DFT results

Task: estimate the PBE result for tetragonal copper tin oxide (CuSn3O4) [P4mm, tetragonal] (remark: doubtful: it includes the strain energy of another functional's geometry).
Answer: enthalpy of formation -1.0 eV per atom

Task: estimate the r2SCAN result for tetragonal lead silicide (Pb3Si) [P-4m2, tetragonal].
Answer: enthalpy of formation 0.3 eV per atom

Task: estimate the LDA result for orthorhombic Fe-Pt-Pd-Ni compound FePtPdNi [Pmmm, orthorhombic] (remark: doubtful: it includes the strain energy of another functional's geometry).
Answer: enthalpy of formation -0.1 eV per atom

Task: estimate the r2SCAN result for cubic ordered CdHf0.5Zr0.5O3 [Fm-3m, cubic].
Answer: enthalpy of formation -2.4 eV per atom

Task: estimate the PBE result for hexagonal AlO4Sb [P6_3mc, hexagonal].
Answer: enthalpy of formation -1.8 eV per atom

Task: estimate the PBE+D3 result for hexagonal Ag4COTe6 [P-62m, hexagonal].
Answer: enthalpy of formation 0.3 eV per atom

Task: estimate the SCAN result for orthorhombic ordered Hf0.2Zr0.8N [Immm, orthorhombic] (remark: doubtful: it includes the strain energy of another functional's geometry).
Answer: enthalpy of formation -2.0 eV per atom

Task: estimate the revTPSS result for Li2Cr3SeO8 [R-3m] (remark: doubtful: it includes the strain energy of another functional's geometry).
Answer: enthalpy of formation -1.7 eV per atom

Task: estimate the LDA result for monoclinic Cd3Se2SnTe2 [Pm, monoclinic] (remark: doubtful: it includes the strain energy of another functional's geometry).
Answer: enthalpy of formation -0.3 eV per atom

Task: estimate the PBE result for Fe3Co2Ni3 [P-4m2] (remark: doubtful: it includes the strain energy of another functional's geometry).
Answer: enthalpy of formation 0.0 eV per atom

Task: estimate the PBE result for hexagonal V-Rh-Co compound V2RhCo3 [P6_3/mmc, hexagonal].
Answer: enthalpy of formation 0.0 eV per atom

Task: estimate the r2SCAN result for tetragonal Co-Ni-Sn compound Co4NiSn10 [I4/mmm, tetragonal] (remark: doubtful: it includes the strain energy of another functional's geometry).
Answer: enthalpy of formation 0.0 eV per atom

Task: estimate the PBE+D3 result for rhombohedral Sb2Se3 [R-3m].
Answer: enthalpy of formation -0.3 eV per atom
In the lab, Sb2Se3 (Pnma) shows a formation enthalpy of -0.265 eV per atom (at 298.15 K, by direct synthesis calorimetry).

Task: estimate the LAK result for cubic strontium tin lead oxide (Sr2SnPbO6) [Fm-3m, cubic].
Answer: enthalpy of formation -2.2 eV per atom

Q: What does SevenNet-l3i5 (machine-learned potential) give for hexagonal cobalt telluride (CoTe2) [P6_3/mmc, hexagonal] (remark: doubtful: it includes the strain energy of another functional's geometry)?
A: The enthalpy of formation is -0.1 eV per atom.
When CoTe2 (Pnnm) is measured, the formation enthalpy is -0.282 eV/atom (measured at 603-723 K, corrected to 298 K with estimated heat capacity change, emf cell).

Task: estimate the r2SCAN result for Al4P2AsSb [P-42m].
Answer: enthalpy of formation -0.5 eV per atom

Task: estimate the PBE result for LaLuAl2O6 [I-42m] (remark: doubtful: it includes the strain energy of another functional's geometry).
Answer: enthalpy of formation -3.2 eV per atom

Task: estimate the AM05 result for SiO2 [Cmcm].
Answer: enthalpy of formation -2.7 eV per atom
When SiO2 (phase not stated) is measured, the formation enthalpy is -910.9 kJ/mol (298.15 K, solid).

Task: estimate the SCAN result for rhombohedral scandium aluminum nitride (Sc4Al3N7) [R-3m, rhombohedral] (ordered, space group R-3m, 29% unlike pairs) (remark: doubtful: it includes the strain energy of another functional's geometry).
Answer: enthalpy of formation -1.8 eV per atom

Task: estimate the PBEsol result for trigonal Au-Ag-In compound AuAg3In4 [P3m1, trigonal].
Answer: enthalpy of formation 0.0 eV per atom

Task: estimate the SevenNet-l3i5 (machine-learned potential) result for triclinic lithium gold sulfide (LiAuS2) [P-1, triclinic] (ordered, space group P-1, 64% unlike pairs).
Answer: enthalpy of formation -0.4 eV per atom

Task: estimate the PBEsol result for AuAgSn2 [P3m1].
Answer: enthalpy of formation -0.1 eV per atom

Q: What does LDA give for Ga2SbF [P-6m2] (remark: doubtful: it includes the strain energy of another functional's geometry)?
A: The enthalpy of formation is -0.6 eV per atom.

Task: estimate the r2SCAN result for orthorhombic magnesium nickel phosphide (MgNi2P) [Pnma, orthorhombic].
Answer: enthalpy of formation -0.6 eV per atom

Task: estimate the LDA result for ZrIr4In [F-43m].
Answer: enthalpy of formation -0.3 eV per atom

Q: What does r2SCAN give for ScGaN2 [R-3m]?
A: The enthalpy of formation is -1.2 eV per atom.

Q: What does PBE give for orthorhombic tantalum tungsten oxide (TaW2O8) [Amm2, orthorhombic] (remark: doubtful: it includes the strain energy of another functional's geometry)?
A: The enthalpy of formation is -2.3 eV per atom.

Q: What does WC give for orthorhombic CdO4SiZn [Imma, orthorhombic]?
A: The enthalpy of formation is -1.8 eV per atom.

Task: estimate the PET-MAD-S 1.6 (machine-learned potential) result for rhombohedral gold niobium phosphide (AuNbP2) [R-3m, rhombohedral] (remark: doubtful: it relaxed to a cell whose proportions differ from the given one's by over 8%).
Answer: enthalpy of formation -0.1 eV per atom

Task: estimate the r2SCAN result for NiCu7In4 [P-3m1].
Answer: enthalpy of formation 0.0 eV per atom

Q: What does PBE give for tetragonal AgLuOS [I-4m2, tetragonal]?
A: The enthalpy of formation is -1.5 eV per atom.

Task: estimate the LDA result for InGaAl2P4 [Pmm2].
Answer: enthalpy of formation -0.5 eV per atom